At the PBE+D3(BJ) level, Sn$_3$S$_5$Se (P3m1) ((0001) biaxial strain, ε = -2.25%) shows a strain-induced change in total energy of 11.10 meV/atom and a mean biaxial stress (tension positive) of -3.516 GPa.

At the r2SCAN level, Sn$_2$Cu$_3$Ni$_3$ (Pm) shows a DOS near E$_F$ (about ±0.2 eV) of 0.452 states/eV per atom.

At the PBE level, ZnPdMgCa$_2$ (Imm2) shows a theoretical bandgap energy of 0.00 eV.

According to GW (G₀W₀@LDA), GeZrO$_4$ (P$\bar{4}$m2) has a theoretical smallest direct gap of 2.034 eV.

According to PET-OMat-S (machine-learned potential), GaIn$_7$As$_6$Sb$_2$ (Pm) (+1.6% biaxial strain parallel to (100), zero out-of-plane strain) has a strain-induced change in total energy of 5.161 meV/atom and a mean biaxial stress (tension positive) of 1.632 GPa.

According to PET-OMat-S (machine-learned potential), Sn$_2$Cd$_2$S$_3$Te (P3m1) has a ΔE$_f$ of -0.37 eV/atom.

At the LDA level, ScIn$_3$Cu$_4$O$_8$ (P2/m) (using the Cu$_4$In$_3$GaO$_8$ cell parameters) (remark: doubtful) shows a direction-averaged hole mass m$_h$ (harmonic mean) of 2.949 m_e.

At the optB88-vdW level, Al$_5$In$_3$P$_8$ (Cm) (remark: doubtful: it includes the strain energy of another functional's geometry) shows a ΔE$_f$ of -0.54 eV/atom.

According to GLLB-SC, a sheet of AlSe (+1.5% uniaxial strain along a shortest lattice vector, other dimensions held) has a direction-averaged hole mass m$_h$ (harmonic mean) of 0.785 m_e.

At the RPBE level, NbVO$_4$ (I4$_1$md) (ferromagnetic order) shows a DOS near E$_F$ (about ±0.4 eV) of 0.379 states/eV per atom, a spin polarization near the Fermi level of 90.00 % and a maximum atom-resolved spin moment of 1.348 μB.

At the r2SCAN level, Ge$_7$S$_3$Se$_4$ (R3m) (43% unlike-species pairs, R3m ordering) (remark: doubtful: it includes the strain energy of another functional's geometry) shows a relative energy taking the R3m atomic ordering with 29% unlike-species pairs as zero of -0.195 meV/atom.

According to r2SCAN, Au$_8$Ca$_3$ (Im$\bar{3}$m) (under 1.5 GPa) has a length of lattice vector a of 9.881 Å, a density ρ of 11.68 g/cm3, a mean NN distance of 2.838 Å, a smallest first-neighbour distance of calcium of 3.094 Å, a longest Ca–X distance (X = first-shell neighbor) of 3.517 Å and a volumetric strain of -2.200 %.

According to PBE+rVV10L, TiSi (Cmmm) (-2.4% uniaxial strain along [001]) (remark: without LO-TO splitting) has an ω$_{max}$(Γ) of 374 1/cm.

According to PBEsol, Al$_3$Rh (Pm$\bar{3}$m) has a bulk modulus B$_0$ of 146 GPa.

At the PBE level, SnSi$_7$ (P$\bar{4}$3m) (remark: doubtful: the gap is so narrow that the bands may be inverted) shows an electron effective mass of 0.24 m_e.

At the PBE level, TiCuLa$_2$S$_6$ (Fm$\bar{3}$m) shows a DOS near E$_F$ (about ±0.2 eV) of 0.311 states/eV per atom.

At the PBEsol level, Hf$_2$CaSrO$_6$ (I$\bar{4}$2m) shows a density ρ of 7.386 g/cm3, a mean NN distance of 2.152 Å, a length of lattice vector a of 5.639 Å, a c lattice constant of 8.211 Å and an average nearest-neighbor distance at the 6-coordinate Hf site of 2.061 Å.

According to PBEsol+SOC, SnGe (F-43m) has a V/N of 28.8 A^3/atom.

At the PBE level, Ni$_2$LuLaO$_6$ (Imm2) (ferromagnetic order) (remark: doubtful) shows a ΔE$_f$ of -2.11 eV/atom.

At the PBE level, 3C-silicon carbide (remark: doubtful: it includes the strain energy of another functional's geometry) shows a total-energy difference E − E_R3m of 0.38 meV/atom.

At the SevenNet-l3i5 (machine-learned potential) level, Ga$_3$In$_2$As$_5$ (C2) shows a G$_{Hill}$ of 26.76 GPa, an E$_{VRH}$ of 68.81 GPa, a Poisson's ratio (Voigt–Reuss–Hill average) of 0.286, an empirically predicted hardness H$_V$ of 4.041 GPa, a polycrystalline P-wave velocity of 4.147 km/s and a transverse wave speed c$_T$ in a polycrystalline solid of 2.272 km/s.

At the LDA level, Ge$_2$SbGaS$_5$ (P3m1) shows a theoretical bandgap energy of 0.24 eV.

At the revPBE level, MoWSi$_4$ (P2) (remark: doubtful: it includes the strain energy of another functional's geometry) shows a ΔE$_f$ of -0.34 eV/atom.

According to rev-vdW-DF2, Mo$_3$TiSe$_3$Te$_5$ (P3m1) ((0001) biaxial strain, ε = +1.5%) has a length of lattice vector a of 3.540 Å, a c lattice constant of 26.83 Å, a density ρ of 6.904 g/cm3, a mean NN distance of 2.657 Å, a smallest first-neighbour distance of molybdenum of 2.578 Å and a longest Mo–X distance (X = first-shell neighbor) of 2.748 Å.

According to PET-OMat-S (machine-learned potential), SnNi$_2$Sc$_2$S (R3m) ((0001) biaxial strain, ε = +2%) has a strain-induced change in total energy of 8.211 meV/atom and a mean biaxial stress (tension positive) of 3.552 GPa.

At the LDA level, ZnCd$_7$S$_8$ (P3m1) shows a V/N of 23.7 A^3/atom.

At the B3PW91 level, Al$_4$Te$_2$SeS (P3m1) ((0001) biaxial strain, ε = -3%) shows a theoretical smallest direct gap of 2.494 eV.

According to PW91, Hf$_2$BiKO$_6$ (Amm2) has a V/N of 14.4 A^3/atom.

At the PW91 level, rock-salt lead telluride shows a V/N of 35.2 A^3/atom. Experiment gives PbTe (Fm-3m) a volume of 33.36 Å³/atom (120 K, diffraction).

At the r2SCAN level, Ti$_2$PbCaO$_6$ (Pmm2) shows a V/N of 12.9 A^3/atom.

According to MACE-MPA-0 (machine-learned potential), SnInNa$_2$ (P6$_3$/mmc) (remark: without LO-TO splitting) has an ω$_{max}$(Γ) of 157 1/cm.

At the SevenNet-0 (machine-learned potential) level, a 2D form of tin monoselenide (SnSe) (both in-plane lattice constants changed by +2.4%) shows a strain-induced change in total energy of 6.392 meV/atom and an average in-plane stress (tensile positive) of 0.817 N/m.